| Crystal | Space group | lab value | Functional | Remark | Result |
|---|---|---|---|---|---|
| Zn3NiTe5 | P3 | - | r2SCAN+rVV10 | the magnetic order is undecided | largest atomic magnetic moment 0.35 Bohr magnetons; spontaneous magnetization 0.00 T; magnitude of the spin polarisation of the Fermi-level density of states 6 % |
| Zr3MnCo2O | No. 227 | - | r2SCAN | - | largest atomic magnetic moment 3.19 Bohr magnetons; spontaneous magnetization 0.48 T; magnitude of the spin polarisation of the Fermi-level density of states 1 %; FM stabilisation energy against the most favourable competing order 66 meV per magnetic atom |
| MnGaSi | No. 65 | - | r2SCAN | - | largest atomic magnetic moment 2.59 Bohr magnetons; spontaneous magnetization 0.00 T; magnitude of the spin polarisation of the Fermi-level density of states 0.00 %; FM stabilisation energy against the most favourable competing order -40 meV per magnetic atom |
| SrFe2O5 | No. 55 | - | r2SCAN+U | - | largest atomic magnetic moment 3.70 Bohr magnetons; spontaneous magnetization 0.00 T; FM stabilisation energy against the most favourable competing order -132 meV per magnetic atom |
| YMnNi2As2 | No. 164 | - | r2SCAN | - | largest atomic magnetic moment 3.83 Bohr magnetons; spontaneous magnetization 0.00 T; magnitude of the spin polarisation of the Fermi-level density of states 0.00 %; FM stabilisation energy against the most favourable competing order -11.1 meV per magnetic atom |
| TlCuFe2Se2S2 | Pm | - | r2SCAN | - | largest atomic magnetic moment 3.34 Bohr magnetons; spontaneous magnetization 0.00 T; FM stabilisation energy against the most favourable competing order -425.8 meV per magnetic atom |
| Ta2RuAu | No. 123 | - | r2SCAN | the magnetic order is undecided | largest atomic magnetic moment 0.46 Bohr magnetons; spontaneous magnetization 0.06 T; magnitude of the spin polarisation of the Fermi-level density of states 20 %; FM stabilisation energy against the most favourable competing order 0.0 meV per magnetic atom |
| MoN2 | No. 160 | - | r2SCAN | - | largest atomic magnetic moment 0.49 Bohr magnetons; spontaneous magnetization 0.00 T; magnitude of the spin polarisation of the Fermi-level density of states 0.00 %; FM stabilisation energy against the most favourable competing order -10 meV per magnetic atom |
| V2CrMn4Ga | No. 139 | - | r2SCAN | - | largest atomic magnetic moment 3.31 Bohr magnetons; spontaneous magnetization 0.53 T; magnitude of the spin polarisation of the Fermi-level density of states 96 % |
| MoFe3Au3ZnSn | No. 99 | - | r2SCAN | the magnetic order is undecided | largest atomic magnetic moment 2.90 Bohr magnetons; magnitude of the spin polarisation of the Fermi-level density of states 21 % |
| Mn2AlC | R-3m | - | r2SCAN | - | largest atomic magnetic moment 2.30 Bohr magnetons; spontaneous magnetization 0.00 T; magnitude of the spin polarisation of the Fermi-level density of states 0.00 %; FM stabilisation energy against the most favourable competing order -86 meV per magnetic atom |
| Ho2CrO2S4 | No. 11 | - | r2SCAN+rVV10 | 4f moments left out | largest atomic magnetic moment 2.68 Bohr magnetons; spontaneous magnetization 0.00 T; magnitude of the spin polarisation of the Fermi-level density of states 0.00 %; FM stabilisation energy against the most favourable competing order -37 meV per magnetic atom |
| β-NaMnO2 | - | NaMnO2 (C2/m): ordered moment 2.92 μB (for Mn, neutron powder diffraction) | r2SCAN+U | - | largest atomic magnetic moment 3.31 Bohr magnetons; spontaneous magnetization 0.00 T; FM stabilisation energy against the most favourable competing order -75 meV per magnetic atom |
| TaFe5C | No. 123 | - | r2SCAN | - | largest atomic magnetic moment 2.92 Bohr magnetons; spontaneous magnetization 1.81 T; magnitude of the spin polarisation of the Fermi-level density of states 45 %; FM stabilisation energy against the most favourable competing order 33 meV per magnetic atom |
| CoSbF6 | No. 2 | - | r2SCAN+U+rVV10 | the magnetic order is undecided | largest atomic magnetic moment 2.64 Bohr magnetons; spontaneous magnetization 0.08 T; FM stabilisation energy against the most favourable competing order -10 meV per magnetic atom |
| CoAlCrBSe6 | C2/m | - | r2SCAN+rVV10 | the magnetic order is undecided | largest atomic magnetic moment 2.73 Bohr magnetons; FM stabilisation energy against the most favourable competing order -2.4 meV per magnetic atom |
| Ni2AuF6 | No. 14 | - | r2SCAN+U | - | largest atomic magnetic moment 1.72 Bohr magnetons; spontaneous magnetization 0.00 T; FM stabilisation energy against the most favourable competing order -30 meV per magnetic atom |
| La2CoZn4 | No. 129 | - | r2SCAN | - | largest atomic magnetic moment 0.83 Bohr magnetons; spontaneous magnetization 0.00 T; magnitude of the spin polarisation of the Fermi-level density of states 0.00 %; FM stabilisation energy against the most favourable competing order -10 meV per magnetic atom |
| Co2Sn2Ge | No. 63 | - | r2SCAN | the magnetic order is undecided | largest atomic magnetic moment 0.67 Bohr magnetons; spontaneous magnetization 0.00 T; magnitude of the spin polarisation of the Fermi-level density of states 0.00 %; FM stabilisation energy against the most favourable competing order -1 meV per magnetic atom |
| CoSbO2(PO4) | No. 2 | - | r2SCAN+U+rVV10 | - | largest atomic magnetic moment 2.56 Bohr magnetons; FM stabilisation energy against the most favourable competing order -2 meV per magnetic atom |
| ScNbOSe3 | No. 2 | - | r2SCAN+rVV10 | the magnetic order is undecided | largest atomic magnetic moment 0.55 Bohr magnetons; spontaneous magnetization 0.06 T; magnitude of the spin polarisation of the Fermi-level density of states 41 %; FM stabilisation energy against the most favourable competing order 0.0 meV per magnetic atom |
| AgFe2CrOF8 | No. 62 | - | r2SCAN+U | - | largest atomic magnetic moment 3.96 Bohr magnetons; spontaneous magnetization 0.00 T; FM stabilisation energy against the most favourable competing order -119 meV per magnetic atom |
| Ca3Hf2Ge | No. 11 | - | r2SCAN | - | largest atomic magnetic moment 0.41 Bohr magnetons; spontaneous magnetization 0.02 T; magnitude of the spin polarisation of the Fermi-level density of states 7 % |
| LuIrO4 | No. 13 | - | r2SCAN | - | largest atomic magnetic moment 0.71 Bohr magnetons; spontaneous magnetization 0.00 T; magnitude of the spin polarisation of the Fermi-level density of states 0.00 %; FM stabilisation energy against the most favourable competing order -31 meV per magnetic atom |